DFT results

K3AlF6 [Fm-3m] by DD-RSH-CAM → theoretical Eg 13.53 eV
GaRuO4 [Cmmm, no. 65] by r2SCAN → heat of formation -1.45 eV per atom
Hf2TiN [P63/mmc] by r2SCAN → spin polarization of the current (negative for minority spin) 0.00 %, minimum directional plasma frequency 2.93 eV, maximum directional plasma frequency ωp,max 3.61 eV, ρ0λ 13.5 10⁻¹⁶ Ω m², minimum ρλ over the transport axes 11.9 10⁻¹⁶ Ω m², ρλ along the worst axis 18.3 10⁻¹⁶ Ω m²
Ba3MgTa2O9 [P-3m1] by r2SCANh → heat of formation -3.32 eV per atom
CaGa10O16 [R3m, no. 160] by HSE06 → theoretical Eg 3.75 eV
NiCO3 [R-3c, no. 167], temperature: 300 by HSE06 → fraction of the scattering of heat-carrying phonons arising from four-phonon (4ph) processes in an HSE06 Boltzmann transport calculation at 300 K 6.8 %, κ-weighted median phonon MFP (HSE06, BTE, 300 K) 21.5 nm
Na2HgSnSe4 [I-4, no. 82] by r2SCAN+rVV10 → total magnetic moment per atom 0.00 μB per atom
Ti2NbSb [P4/mmm], (001) surface by r2SCAN → WF 4.95 eV
Zr5Si2Sb2 [Cmce, no. 64] by r2SCAN → ρ_calc 6.67 g/cm^3, energy above the convex hull of competing phases -14 meV per atom, crystal binding energy relative to isolated atoms 5.69 eV per atom, density of states at the Fermi level 0.48 per eV per atom
BiRe2O6 (100) surface [C2/c, no. 15] by r2SCAN → surface energy per unit area 0.97 J/m^2
HfZr3C2 [R-3m, no. 166] by r2SCAN → total magnetic moment per atom 0.00 μB per atom
HfSi2O6 [C2/c, no. 15], wavelength: 248, thickness: 2000, diameter: 80, bias: 5, gap: HSE06, bands: semilocal, hole mobility: 29 by HSE06, with r2SCAN's spin-orbit correction (remark: with an input set by hand) → theoretical energy gap of the photodiode's absorbing layer 7.42 eV
Co7Ir [P-6m2, no. 187] by r2SCAN → ρ_calc 11.19 g/cm^3, crystal binding energy relative to isolated atoms 4.97 eV per atom, density of states at the Fermi level 0.76 per eV per atom
Y3Cu3Sb4 [I-43d, no. 220] by r2SCAN → B0 82 GPa
rutile MnF2 [P4_2/mnm, no. 136] by r2SCAN+U (remark: without scattering by spins) → κL along a at 300 K (BTE, r2SCAN+U) 6.33 W m-1 K-1, b-axis κL at 300 K from the phonon BTE with r2SCAN+U 6.33 W m-1 K-1, r²SCAN+U Boltzmann transport lattice thermal conductivity κ_lat along [001] at 300 K 9.10 W m-1 K-1, largest eigenvalue of κ_lat (r2SCAN+U, phonon BTE, T = 300 K) 9.10 W m-1 K-1, r2SCAN+U BTE mean phonon thermal conductivity at 300 K neglecting phonon-isotope scattering 7.26 W m-1 K-1; vs measured: thermal conductivity = 7.7 W/(m K) (single crystal, along a, 300 K)
chalcopyrite AgAlS2 by r2SCANh → theoretical Eg 3.18 eV; vs measured: band gap = 3.13 eV (single crystal, room-temperature gap)
Pb3TiO5 [P2_1, no. 4] by r2SCANh → heat of formation -1.93 eV per atom
Cd2Mn3O8 [C2/m, no. 12] by r2SCAN+U → ρ_calc 5.86 g/cm^3, energy above the convex hull of competing phases -42 meV per atom
Sr3GeO5 [P4/ncc, no. 130] by HSE06 → theoretical Eg 4.58 eV
Cu3GaTe4 [I-42m], (001) surface by r2SCAN+rVV10 → WF 5.36 eV
Ag2PSe4 [I-42m, no. 121] by r2SCAN → spin polarization of the current (negative for minority spin) 0.00 %, minimum directional plasma frequency 2.07 eV, maximum directional plasma frequency ωp,max 2.29 eV, ρ0λ 31.7 10⁻¹⁶ Ω m², minimum ρλ over the transport axes 29.8 10⁻¹⁶ Ω m², ρλ along the worst axis 32.7 10⁻¹⁶ Ω m²
Zn3BeO4 [I-42m, no. 121] by r2SCAN → total magnetic moment per atom 0.00 μB per atom
HfV2O7 [Pa-3, no. 205] by HSE06 → theoretical Eg (direct) 4.28 eV, ρ_calc 3.74 g/cm^3, energy above the convex hull of competing phases -81 meV per atom
3R-GaSe by HSE06+D3 → theoretical Eg (direct) 1.81 eV, ρ_calc 5.21 g/cm^3, energy above the convex hull of competing phases -85 meV per atom; vs measured: band gap = 2.1 eV (Photoluminescence); GaSe (hexagonal): density = 5.03 g/cm³ (300 K)
TiMo2AlC2 [P6_3/mmc, no. 194] by r2SCAN, at 300 K with vibrations → equilibrium volume at 300 K (r2SCAN + phonons) 12.19 Å^3/atom
AgCdSeF (110) surface [Pmma, no. 51] by r2SCAN → VBM depth below vacuum 5.87 eV
GdSnTe [P4/nmm, no. 129] by r2SCAN → heat of formation -1.10 eV per atom
Ag2ZnSiTe4 [I-4, no. 82] by HSE06 with independent particles → independent-particle optical dielectric constant from the HSE06 band structure 7.97, optical absorption coefficient at 248 nm (HSE06 bands) 91.50 per μm
Mg2ZnO3 (001) surface [Immm, no. 71] by r2SCAN → surface energy per unit area 1.01 J/m^2
GeSb4Se4 [P-3m1, no. 164] by r2SCAN+rVV10 → heat of formation -0.18 eV per atom
Ca3TeO6 [R-3] by r2SCAN → shear modulus G 51 GPa, modulus of elasticity 133 GPa
Ca2Cu(PO4)2 [P-1, no. 2] by r2SCAN+U+rVV10 (remark: the magnetic order is undecided) → total magnetic moment per atom 0.08 μB per atom